{"formula": "(001) FeB-type titanium monoboride surface", "xc": "DFT-r2SCAN", "surface energy per unit area [J m-2]": 3.05}
{"formula": "CaNb2O4", "sg": "Pbcm", "xc": "DFT-r2SCAN", "lattice contribution to the thermal conductivity at 300 K, maximized over direction (Boltzmann equation, r2SCAN functional) [W/(m K)]": 34.40}
{"formula": "KCuTe2", "sg": "P4/nmm", "xc": "DFT-r2SCAN", "shear elastic modulus [GPa]": 12, "Young's modulus of elasticity [GPa]": 32}
{"formula": "Zn2SiO5", "sg": "Imm2", "xc": "DD-r²SCANH with spin-orbit coupling", "DD-r2SCANH minimum direct gap minus fundamental gap [eV]": 0.04}
{"formula": "LiRuIn2", "sg": "Fm-3m", "case": "(111) surface", "xc": "r²SCAN+rVV10", "surface energy per unit area [J m-2]": 1.14}
{"formula": "Mo3Ni2N", "sg": "P4132", "xc": "DFT-r2SCAN", "B_0 [GPa]": 295, "lab value": "bulk modulus 330 GPa (powder, X-ray diffraction in a diamond anvil cell)"}
{"formula": "Na4SnSe4", "sg": "P-42_1c", "xc": "r²SCAN+rVV10", "shear elastic modulus [GPa]": 10, "Young's modulus of elasticity [GPa]": 26}
{"formula": "HfMn", "sg": "Fd-3m", "xc": "DFT-r2SCAN", "shear elastic modulus [GPa]": 75, "Young's modulus of elasticity [GPa]": 180}
{"formula": "LuCuO3", "sg": "Pnma", "xc": "r²SCAN's bands fitted to HSE06's (with spin-orbit coupling)", "band gap used in the calculation (HSE06 with spin-orbit coupling) [eV]": 1.69}
{"formula": "Ca3ZnTe4", "sg": "P-43m", "xc": "r²SCAN+rVV10", "magnetic moment [μ_B/atom]": 0.00}
{"formula": "Mg8Ru", "sg": "I4/mmm", "xc": "DFT-r2SCAN", "electrical resistivity due to phonon scattering at 300 K along the least resistive direction [micro-ohm cm]": 11.21}
{"formula": "Cs3MnBr5", "sg": "I4/mcm", "xc": "DFT-r2SCAN", "volume per atom [A^3/atom]": 40.3, "lab value": "volume 39.83 Å³/atom (diffraction)"}
{"formula": "Sr3Au4Si4", "sg": "Immm", "xc": "the bands' velocities (r²SCAN, with PBEsol's spin-orbit correction)", "Drude plasma frequency calculated with r2SCAN [eV]": 3.74}
{"formula": "MgCd3Se4", "sg": "I-42m", "xc": "perturbation theory (r²SCAN)", "clamped-ion permittivity ε_∞ used for AMSET transport calculations": 5.7}
{"formula": "alpha-hafnium oxide phosphate", "xc": "DFT-r2SCAN", "volume per atom [A^3/atom]": 13.1}
{"formula": "LiMn2P3O10", "sg": "P2_1/m", "xc": "r²SCAN+U", "calculated direct band gap [eV]": 4.60}
{"formula": "NaCrF4", "sg": "P2_1/c", "xc": "Boltzmann equation in the hybrid HSE06", "remark": "without scattering by spins", "ratio of κ_L along the most conductive direction to that along the least conductive at 300 K (Boltzmann transport, HSE06)": 1.84, "smallest principal value of the HSE06 BTE lattice thermal conductivity tensor at 300 K [W/(m K)]": 1.23, "average lattice thermal conductivity at 300 K (HSE06) [W/(m K)]": 1.7}
{"formula": "Y3Ni4Ga4", "sg": "Immm", "xc": "r²SCAN, for the best-conducting or the mean polarisation", "remark": "above a zero of ε1 at 4.99 eV that is too damped to count", "first plasmon energy E_p (best-conducting or mean polarisation) [eV]": 14.18}
{"formula": "Zr3TlO", "sg": "Cmcm", "xc": "DFT-r2SCAN", "volume per atom [A^3/atom]": 18.5}
{"formula": "titanium pyrophosphate", "sg": "P2_1", "xc": "r²SCAN+U", "formation energy [eV/atom]": -2.75}
{"formula": "BiGaS3", "sg": "P2_1/m", "xc": "r²SCAN's bands fitted to HSE06's (with spin-orbit coupling)", "band gap used in the calculation (HSE06 with spin-orbit coupling) [eV]": 1.82}
{"formula": "LiTa3O8", "sg": "P21/c", "xc": "DD-r²SCANH with spin-orbit coupling", "DD-r2SCANH minimum direct gap minus fundamental gap [eV]": 0.07}
{"formula": "ZrGeSi", "sg": "C2/c", "xc": "DFT-r2SCAN", "shear elastic modulus [GPa]": 95, "Young's modulus of elasticity [GPa]": 228}
{"formula": "gamma-tantalum oxynitride", "xc": "the Bethe-Salpeter equation for an X-ray absorption spectrum (on r²SCAN's bands)", "remark": "at one of O's 2 sites", "BSE-calculated cross-section σ at the first peak of the oxygen K-edge NEXAFS spectrum [Mb]": 2.81}
{"formula": "yttrium oxytelluride", "sg": "C2/c", "case": "temperature: 300", "xc": "DFT-HSE06", "highest principal lattice thermal conductivity at 300 K from the Peierls–Boltzmann equation with the HSE06 hybrid functional [W/(m K)]": 6.79, "direction-averaged LTC in the isotopically pure limit at 300 K (phonon BTE at the HSE06 level) [W/(m K)]": 5.18, "τ_4ph⁻¹/τ_tot⁻¹ for heat-carrying phonons at T = 300 K (HSE06, Boltzmann equation) [%]": 7.3, "Λ_50 at 300 K (phonon BTE, HSE06) [nm]": 8.6, "lattice thermal conductivity κ_a at 300 K (Boltzmann transport, HSE06 hybrid functional) [W/(m K)]": 2.84, "b-axis lattice thermal conductivity at 300 K (HSE06, phonon BTE) [W/(m K)]": 6.79}
{"formula": "Ca3MgAl8", "sg": "R3m", "xc": "isotropic Eliashberg theory in r²SCAN", "isotropic Eliashberg T_c [K]": 0.7}
{"formula": "Hf9W4Fe", "sg": "P6_3/mmc", "xc": "DFT-r2SCAN", "remark": "the magnetic order is undecided", "largest local moment [μ_B]": 1.29, "magnetization [T]": 0.00, "unsigned degree of spin polarisation at E_F [%]": 0.00, "min(E_non-FM) − E_FM [meV per magnetic atom]": -2}
{"formula": "Y2HgO4", "sg": "Fd-3m", "xc": "r²SCANh", "calculated band gap [eV]": 2.59}
{"formula": "V6MnGe", "sg": "Pm-3", "xc": "DFT-r2SCAN", "volume per atom [A^3/atom]": 13.1}
{"formula": "CaZnF4", "sg": "I4_1/a", "xc": "the Bethe-Salpeter equation (on r²SCAN's bands)", "E_b^BSE (lowest singlet exciton) [eV]": 2.164, "exciton singlet–triplet splitting [meV]": 481.6, "oscillator strength f of the lowest-energy bright exciton, maximized over light polarization [per nm³]": 2.1, "total oscillator strength of the first bright excitonic transition [per nm³]": 0.71, "energy spacing from the lowest singlet exciton (S_1) to the first nondark one [meV]": 112, "splitting between the lowest singlet and the lowest bright exciton [meV]": 112}
{"formula": "tau-boride Nb2Co21B6", "xc": "revTPSS", "largest local moment [μ_B]": 1.68, "magnetization [T]": 0.82, "unsigned degree of spin polarisation at E_F [%]": 39, "min(E_non-FM) − E_FM [meV per magnetic atom]": 15}
{"formula": "Ba2MgTiO5", "sg": "Ima2", "xc": "r²SCAN+U", "magnetic moment [μ_B/atom]": 0.00}